DFT results

According to HSE06 hybrid DFT, Bi substituting for Hf in Sr2HfTiO6 (I4/m) (1 in 4) (remark: doubtful) has a total spin magnetic moment of the cell of 0.500 Bohr magnetons and a highest spin magnetic moment among all atomic sites of 0.072 Bohr magnetons.

At the HSE06 hybrid DFT level, orthorhombic TiSnS₄(110) surface (Imma) (thickness t = 5.1 Å) shows an electron affinity of 4.9 eV.

According to WC, a freestanding sheet of ordered Hf₀.₅Zr₀.₅PI₀.₂₅Cl₀.₇₅ has a theoretical bandgap of 1.1 eV.

At the PBE+D3(BJ) level, orthorhombic WTe₂ (Pmn2₁) shows a mean atomic volume of 25 Å³ per atom.

At the PET-OMAD-S (machine-learned potential) level, monoclinic W₂TiSnS₈ (C2/m) shows a ΔH_f of -0.7 eV per atom.

At the rVV10 level, CsCl-type MgRh (remark: doubtful) shows a near-Fermi-level density of states (DOS, window half-width ≈ 0.2 eV) of 0.618 states/eV per atom.

According to DFT-LDA, the (0001) surface of trigonal Te (P3221) (21.8 Å film) has a work function φ of 4.7 eV. When Te (A8, P3121) is measured, the work function is 4.76 eV (photoelectric).

According to mBJ, monoclinic ordered ZrSn₀.₅Ge₀.₅SiN₄ (Pm) (remark: doubtful) has a reciprocal of the direction-averaged inverse hole effective mass of 1.979 m₀.

According to DFT (PBEsol), orthorhombic V₂HfTa₂C₅(010) surface (Immm) (thickness t = 8.8 Å) has an average distance from each atom to its closest neighbor of 2.084 Å, a distance between the top and bottom atomic planes of the slab of 6.778 Å and a minimum distance between any two atoms of 1.931 Å.

At the DFT-LDA level, rhombohedral GeBi₂Se₂Te₂ (R3m) shows a minimum optical phonon frequency ω_min at the Γ point (imaginary modes negative) of 37.82 1/cm.

According to DFT (PBEsol), P substituting for S in a sheet of Ge2SSe (under -1.2% of biaxial strain in its plane, 12.5% P) has a work function φ of 4.8 eV.

At the PET-OMAD-S (machine-learned potential) level, cubic ordered GaAs₀.₂₅P₀.₇₅ (P4̄3m) shows a mean atomic volume of 21 Å³ per atom.

According to revPBE, rhombohedral MgSnBi₂(112̄0) surface (R3m) (thickness t = 4.8 Å) has an electron affinity of 3.8 eV.

At the PET-OMat-S (machine-learned potential) level, a neutral Al-on-Ga antisite in GaAlNP (P3m1) (36-atom cell, from the pure elements) shows a formation energy of -1.2 eV.

According to DFT (PBEsol), a (101̄0) surface slab of GeTe (~7 Å thick, outermost Te replaced by Se) has a work function φ of 4.7 eV.

At the PBE0+D3(BJ) level, In2Ga8As5Sb5 (P1) (remark: doubtful: the step to a band edge, which was taken from another method's bands, may not hold here) shows a theoretical widest gap in the density of states around E_F of 0.838 eV and a theoretical occupied-unoccupied gap of 0.838 eV.

According to r2SCAN meta-GGA, Fe3Ni (Fm-3m) has a near-Fermi-level density of states (DOS, window half-width ≈ 0.4 eV) of 0.755 states/eV per atom, an electron spin polarization in an energy window around E_F of -63.85 %, an isotropic shear modulus μ (Hill approximation) of 90.48 GPa, a Young's modulus (Voigt–Reuss–Hill average) of 233.4 GPa, a highest spin magnetic moment among all atomic sites of 2.998 Bohr magnetons and a Poisson's ratio from the Hill-averaged bulk and shear moduli of 0.290.

According to DFT (PBE), a sheet of MoWSe4 (C2/m) (2 layers) has an IP of 5.0 eV.

At the DFT (PBEsol) level, orthorhombic Cd₃F₂Br₃Cl (Fmm2) shows a density ρ of 4.169 g/cm^3, an average distance from each atom to its closest neighbor of 2.385 Å, an a of 8.464 Å, a length of lattice vector b of 10.88 Å, a lattice parameter c of 11.25 Å and an average distance from Br to its 3 nearest neighbors of 2.750 Å.

According to DFT (PBE), ferroelectric LiTaO₃(112̄0) surface (thickness t = 5.2 Å) has an average distance from each atom to its closest neighbor of 1.874 Å, a distance between the top and bottom atomic planes of the slab of 4.910 Å and a minimum distance between any two atoms of 1.817 Å.

According to r2SCAN meta-GGA, tetragonal ordered LiZnAs₀.₅P₀.₅ (P4̄m2) has a theoretical bandgap of 1.3 eV.

At the SevenNet-l3i5 (machine-learned potential) level, neutral antisite Ni on the Si sublattice (Ni_Si) in B20 NiSi (P2₁3) (32-atom host supercell, Ni-rich regime) shows a formation energy of -2.0 eV.

According to r²SCAN+D3(BJ), a sheet of Ta3NbS8 (P-3m1) (1 layer) has a work function φ of 5.3 eV.

At the DFT (PBE) level, AlAs (remark: doubtful) shows a mean atomic volume of 24 Å³ per atom. In the lab, it shows a volume of 22.67 Å³/atom (diffraction).

At the DFT-LDA level, Cu3Au-type Au₃Li (remark: doubtful) shows a near-Fermi-level density of states (DOS, window half-width ≈ 0.4 eV) of 0.246 states/eV per atom.

At the DFT-LDA level, rhombohedral ZnSiPAs (R3m) shows an a of 3.829 Å, a lattice parameter c of 18.64 Å, a density ρ of 4.197 g/cm^3, an average distance from each atom to its closest neighbor of 2.263 Å and a minimum distance between any two atoms of 2.173 Å.

At the HSE06@PBE level, monoclinic ordered K₀.₂Na₀.₈Cl (C2/m) shows a theoretical widest gap in the density of states around E_F of 6.391 eV and a theoretical occupied-unoccupied gap of 6.391 eV.

According to DFT (PBE), clinopyroxene MgGeO₃ has an average distance from Mg to its 6 nearest neighbors of 2.119 Å.

At the DFT-LDA level, orthorhombic ordered NiGe₀.₅Si₀.₅(010) surface (Pmc2₁) (thickness t = 11.3 Å) shows a near-Fermi-level density of states (DOS, window half-width ≈ 0.2 eV) of 0.486 states/eV per atom.

At the PBE+D3(BJ) level, a freestanding sheet of rhombohedral ordered Hf₀.₅Zr₀.₅NCl (R3m) (2L) shows an IP of 6.6 eV.

At the DFT (PBEsol) level, neutral interstitial Lu (Luᵢ) in tetragonal LuTe₂ (P4/nmm) (calculated in a cell of 24 atoms) shows a near-Fermi-level density of states (DOS, window half-width ≈ 0.4 eV) of 0.353 states/eV per atom.

According to DFT-LDA, an As substitutional on Se (As_Se) (site 3 of 3) in trigonal ordered HgS₀.₃₇₅Se₀.₃₇₅Te₀.₂₅ (P3m1) (1/9 substitution) has an a of 4.266 Å, a lattice parameter c of 28.23 Å, a mean distance between the dopant and its 4 nearest neighbours of 2.517 Å and a relative change in volume per atom of -0.208 %.